{"formula": "Th-Cu-Sn compound ThCu2Sn2", "sg": "#129", "xc": "r2SCAN meta-GGA", "volume per atom [A^3/atom]": 20.8}
{"formula": "double perovskite La2MgGeO6", "case": "(10-14)-oriented surface", "xc": "r2SCAN+rVV10", "surface formation energy [J/m²]": 1.47}
{"formula": "Nb5Se4", "sg": "I4/m", "xc": "r2SCAN meta-GGA", "surface energy of the most stable facet and termination [J/m²]": 0.33}
{"formula": "PbTi3O7", "sg": "P21/m", "xc": "r2SCAN+rVV10", "modulus of rigidity (G) [GPa]": 75, "Young's modulus [GPa]": 194}
{"formula": "Hf-Zr-Tc compound HfZrTc2", "sg": "#225", "case": "(210)-oriented surface", "xc": "r2SCAN meta-GGA", "work function φ [eV]": 3.89}
{"formula": "wurtzite AlN", "sg": "#186", "case": "neutral nitrogen-site vacancy, under nitrogen-rich conditions", "xc": "GGA-PBEsol", "formation enthalpy [eV]": 6.10}
{"formula": "AgCo7Ge8Te8", "sg": "#1", "xc": "r2SCAN meta-GGA", "volume per atom [A^3/atom]": 18.5}
{"formula": "InAlO3", "sg": "P63/mmc", "case": "interstitial Cu", "xc": "r2SCAN, against HSE06's band edges", "deepest defect level measured from the nearest band edge [eV]": 1.45}
{"formula": "ZnBeSe2 (zinc beryllium selenide)", "sg": "#122", "xc": "G0W0 with the Wannier-Mott model (from r2SCAN)", "remark": "with the binding by the Wannier-Mott model", "calculated optical gap E_opt from G_0W_0 plus the Bethe-Salpeter equation [eV]": 3.99, "lowest G₀W₀-BSE excitation energy at Q = 0 [eV]": 3.99}
{"formula": "AgZnGaSe3 (silver zinc gallium selenide)", "sg": "#122", "xc": "r2SCAN meta-GGA", "density [g/cm3]": 5.51, "ΔE vs. competing phases [meV/atom]": 16, "E_coh per atom [eV/atom]": 3.09}
{"formula": "AgZn2InTe4 (silver zinc indium telluride)", "sg": "#121", "xc": "r2SCAN meta-GGA", "incompressibility [GPa]": 46}
{"formula": "hexagonal La2O3", "sg": "#164", "xc": "r2SCAN meta-GGA", "electronic dielectric constant": 4.45, "frequency of the lowest Γ-point optical mode [cm^-1]": 102, "frequency of the highest optical mode at the Γ point (LO–TO splitting included) [cm^-1]": 558, "observed": "electronic permittivity 4 (from refractive index squared)"}
{"formula": "PN9S", "sg": "#14", "case": "(10-1)-oriented surface", "xc": "r2SCAN+rVV10", "surface formation energy [J/m²]": 0.13}
{"formula": "BaCaFeF7 (barium calcium iron fluoride)", "sg": "#14", "xc": "r2SCAN+U", "formation enthalpy [eV/atom]": -3.60}
{"formula": "luzonite-type In3GaAs4", "sg": "P-43m", "xc": "HSE06 with spin-orbit coupling where it matters, at 300 K", "valence-band DOS effective mass m_d* from HSE06 [m₀]": 0.69}
{"formula": "Hg16Cd15TcO16Se16", "sg": "#1", "xc": "r2SCAN meta-GGA", "formation enthalpy [eV/atom]": -0.60}
{"formula": "Sc2GaTe (scandium gallium telluride)", "sg": "#63", "case": "neutral gallium-site vacancy, under gallium-rich conditions", "xc": "GGA-PBEsol", "formation enthalpy [eV]": 2.66}
{"formula": "Chevrel-phase DyMo6Se8", "xc": "r2SCAN meta-GGA", "remark": "4f moments left out", "net magnetic moment μ [Bohr magnetons per atom]": 0.00}
{"formula": "PdGeSb", "sg": "Pbca", "case": "(001) surface", "xc": "r2SCAN meta-GGA", "non-dissociative H2S adsorption energy with the r2SCAN functional [eV]": -0.38}
{"formula": "NaGdS2 (sodium gadolinium sulfide)", "sg": "#166", "xc": "HSE06 hybrid DFT", "calculated lowest direct bandgap [eV]": 3.24, "observed": "NaGdS2 (R-3m): band gap 3.76 eV (doped, band edge in photoluminescence excitation)"}
{"formula": "SrV3O8 (strontium vanadium oxide)", "sg": "#12", "xc": "r2SCAN+U", "volume per atom [A^3/atom]": 14.1}
{"formula": "Zr-Rh-Au compound Zr2RhAu3", "sg": "#123", "xc": "r2SCAN meta-GGA", "formation enthalpy [eV/atom]": -0.51}
{"formula": "InCr4Se8 (indium chromium selenide)", "sg": "#216", "xc": "r2SCAN meta-GGA", "density [g/cm3]": 5.32, "ΔE vs. competing phases [meV/atom]": 0, "E_coh per atom [eV/atom]": 3.59, "Fermi-level density of states [per eV per atom]": 0.61}
{"formula": "SnNbO4 (tin niobium oxide)", "sg": "#8", "case": "neutral oxygen-site vacancy", "xc": "r2SCAN meta-GGA", "ΔM_tot per vacancy [μB]": 0.00}
{"formula": "Y-Ag-Al compound YAgAl2", "sg": "#166", "case": "(0001)-oriented surface", "xc": "r2SCAN meta-GGA", "non-dissociative H2O adsorption energy with the r2SCAN functional [eV]": -0.99}
{"formula": "HgZn3Te4 (mercury zinc telluride)", "sg": "#31", "xc": "a fit to the RPA's screening (on r2SCAN's bands)", "inverse range of the dielectric screening [Å⁻¹]": 1.16}
{"formula": "Ag2HgSnTeS3", "sg": "Cm", "xc": "a search for surface states (r2SCAN+rVV10)", "remark": "a learned potential puts a cut that couldn't be used 0.06 J/m² lower; a narrow gap among heavy atoms, without spin-orbit coupling", "calculated energy depth to which empty surface states extend into the bandgap [eV]": 0.00, "calculated energy by which filled surface states extend into the bandgap [eV]": 0.00, "calculated energy range of the band gap covered by surface states [eV]": 0.00}
{"formula": "Hg-Tl compound Hg7Tl2", "sg": "#162", "xc": "r2SCAN+rVV10", "elongation of the Wulff shape": 1.11, "flatness of the equilibrium crystal habit": 1, "relative area of the most exposed facet family in the Wulff construction [%]": 34, "Wulff-shape surface energy Σγ_hkl A_hkl/ΣA_hkl [J/m²]": 0.443, "energy of formation of a 5 nm nanocrystal [eV/atom]": 0.063, "equilibrium morphology sphericity": 0.96}
{"formula": "Cd4TeSe3", "sg": "#25", "case": "(010)-oriented surface", "xc": "r2SCAN meta-GGA", "surface formation energy [J/m²]": 0.32}
{"formula": "Sr16GaRh7Ta8O48", "sg": "#87", "xc": "r2SCANh", "calculated band-gap energy [eV]": 2.61}
{"formula": "La2ZrSe5 (lanthanum zirconium selenide)", "sg": "#62", "xc": "r2SCAN meta-GGA", "calculated band-gap energy [eV]": 1.10}
{"formula": "Sn4SbTe3", "sg": "#139", "case": "(001)-oriented surface, slab: large", "xc": "RPBE", "adsorption energy of OH calculated with the RPBE functional [eV]": 0.52, "adsorption energy of OOH calculated with the RPBE functional [eV]": 3.90, "ΔE_OH* − ΔE_OOH* calculated with RPBE [eV]": -3.374}